According to learned potential, on a structure that it relaxed and DFT didn't, a PtPbBi(10-10) slab (P-62m) (slab: large) has a MLIP adsorption energy of O (MLIP-relaxed structure, no DFT relaxation) of 0.75 eV, a ML-potential ΔE_ads(OH) on the ML-relaxed, not DFT-relaxed, structure of 0.14 eV and a MLIP adsorption energy of O relative to that of OH (MLIP-relaxed structure, no DFT relaxation) of 0.61 eV.
At the r2SCAN+rVV10 level, CsSc3Sb2Te2 (R-3m) shows a net spin moment of 0.00 μB/atom.
According to r2SCAN meta-GGA, ZnMoO4 (Cmcm) has a mean atomic volume of 13.0 Å³ per atom. Experiment gives ZnMoO4 (P-1) a volume of 14.27 Å³/atom (diffraction).
At the r2SCAN meta-GGA level, LaNiC2 (Amm2) shows an incompressibility of 141 GPa.
At the an estimate of Ce³⁺'s light (r2SCAN+U ΔSCF and a learned potential's force constants, scaled to measurement) level, Cs3CaH5 (Immm) shows a predicted energy of the 5d–4f luminescence of Ce³⁺ of 1.85 eV.
According to r2SCAN+rVV10, Li2Cr2O7 (P-3) has a modulus of elasticity in shear of 25 GPa and a Young's modulus of 66 GPa.
According to HSE06 hybrid DFT, KCuSc2S4 (R3m) has a computed smallest direct gap of 2.55 eV and a calculated density of 3.22 g/cm³.
At the r2SCAN meta-GGA level, a Mg11Zn4TiS16(-332) slab (P1) shows a γ_surf of 0.61 J m-2.
At the r2SCAN meta-GGA level, TlRh3O6 (Cmmm) shows a mean atomic volume of 11.6 Å³ per atom.
At the r2SCAN+U level, a neutral O vacancy in MnAs4O7 (P1) shows a change in total cell magnetization due to one vacancy of 0.00 μ_B.
According to r2SCAN meta-GGA, Lu3Y3NiCuGe4 (P2/c) has a calculated density of 7.73 g/cm³, an energy relative to competing phases of 96 meV atom⁻¹, a cohesion energy of 4.86 eV/atom and a density of states at the Fermi level of 0.54 per eV per atom.
At the r2SCAN meta-GGA level, CuMgPS4 (I-4) shows a computed E_gap of 2.34 eV.
According to r2SCAN meta-GGA, Sc3IrO (Cmcm) has a calculated density of 7.07 g/cm³, an energy relative to competing phases of 40 meV atom⁻¹, a cohesion energy of 6.19 eV/atom and a density of states at the Fermi level of 0.68 per eV per atom.
According to r2SCAN meta-GGA, a MgAl2SnN4(001) slab (Pmn21) (remark: may be polar) has a γ_surf of 2.24 J m-2.
According to HSE06 hybrid DFT, AlTaN2 (P63/mmc) has a heat of formation of -1.31 eV/atom.
At the r2SCAN meta-GGA level, LuPtP (P-6m2) shows a mean atomic volume of 18.2 Å³ per atom.